Compound & Space group & Functional & Remark & Result & experiment \\
\hline
Sn5ZnO6 & Cm, no. 8 & vdW-DF & - & harmonic mean of the directional hole effective masses 0.774 m₀ & - \\
zincblende HgSe & F-43m, no. 216 & PET-OMat-S (machine-learned potential) & without LO-TO splitting & maximum zone-center phonon frequency (no LO-TO splitting) 114 cm⁻¹ & highest zone-centre phonon 132 cm⁻¹ (far-infrared reflectivity) \\